Simulation summary

Li6SbAs [R-3m], (10-10) surface, 6.5 Å film; vdW-DF-C09; calculated minimum vertical band gap: 0.573 eV
SnSeS [Imma], (110) face, 13.3 Å film; GGA-PBE; calculated minimum vertical band gap: 0.484 eV
HfSn3S8 [P-3m1], two-dimensional crystal, 3 layers; HSE06@PBE; calculated minimum vertical band gap: 1.845 eV
Cd2In2O5 [P-3m1], two-dimensional crystal, 2 layers; HSE06@PBE; calculated minimum vertical band gap: 1.839 eV
ordered PbS0.5Se0.5 [P4/nmm], (100) face, 4.2 Å film; r²SCAN; calculated minimum vertical band gap: 2.040 eV [expt.: bulk PbS0.5Se0.5 (alloy, Fm-3m): band gap 0.33 eV (300 K)]
Li3AlGa2S6 [C2], two-dimensional crystal, 2 layers; r2SCAN+D3(BJ)-ATM; calculated minimum vertical band gap: 2.932 eV
InP, (110)-oriented film, about 8 Å thick, with N for the outermost P; PBE0@PBE; calculated minimum vertical band gap: 0.896 eV
MgBe3O4 [Cm], (010) face, 4.3 Å film; PBE0@PBE; calculated minimum vertical band gap: 6.047 eV
LaZnSbO, (100) film, about 8 Å thick (on the ordered crystal's own axes), with Bi for the outermost Sb; HSE; calculated minimum vertical band gap: 0.874 eV
LiMgN, (101) film, about 12 Å thick, with Cu for the outermost Li; rev-vdW-DF2; calculated minimum vertical band gap: 1.076 eV
zinc-blende BP [F-43m], (110) face, 8.0 Å film; GGA-PBEsol; calculated minimum vertical band gap: 1.072 eV [expt.: BP (F-43m): smallest direct gap 4.25 eV (film, photo- and electroreflectance)]
AgO4I [I-42m], (110) face, 3.7 Å film; HSE06@PBE; calculated minimum vertical band gap: 3.243 eV
B1 PbSe; HSE06@PBE; calculated minimum vertical band gap: 0.539 eV [expt.: smallest direct gap 0.29 eV (rocksalt, 300 K, direct)]
W2S3Se [Cm], sheet, 2 layers; GGA-PBEsol; calculated minimum vertical band gap: 1.365 eV
Si3GeSn2 [I-4m2]; LDA; calculated minimum vertical band gap: 0.215 eV
LiSiNO [Pca21], (100) surface, 13.1 Å film; HSE06@PBE; calculated minimum vertical band gap: 5.129 eV
ordered Mg0.5Cd0.5Se [R3m], (11-20) face, 4.3 Å film; PBE+D3(BJ); calculated minimum vertical band gap: 2.668 eV
antifluorite Mg2Ge [Fm-3m], (111) surface, 11.0 Å film; HSE06@PBE; calculated minimum vertical band gap: 1.349 eV [expt.: bulk Mg2Ge (Fm-3m): smallest direct gap 1.64 eV]
SnSiO4 [Cmmm], (010) surface, 16.1 Å film; HSE06@PBE; calculated minimum vertical band gap: 3.342 eV
PbCdTe2 [R-3m], (11-20) face, 6.6 Å film; GGA-PBE (remark: doubtful: the gap is so narrow that the bands may be crossed or inverted); calculated minimum vertical band gap: 0.220 eV
ordered InBr0.5I0.5 [Amm2], two-dimensional crystal, 2 layers; LDA; calculated minimum vertical band gap: 1.472 eV
Sr3As4 [Fdd2], (010) face, 4.4 Å film; SCAN; calculated minimum vertical band gap: 1.348 eV
WMo2S6 [Cm], sheet, 2 layers; PBE+D3(BJ); calculated minimum vertical band gap: 1.202 eV
corundum-type In2O3, (0001) face, 7.3 Å film; PBE0@PBE; calculated minimum vertical band gap: 3.728 eV [expt.: bulk In2O3 (cubic, Ia-3): band gap 2.8 eV]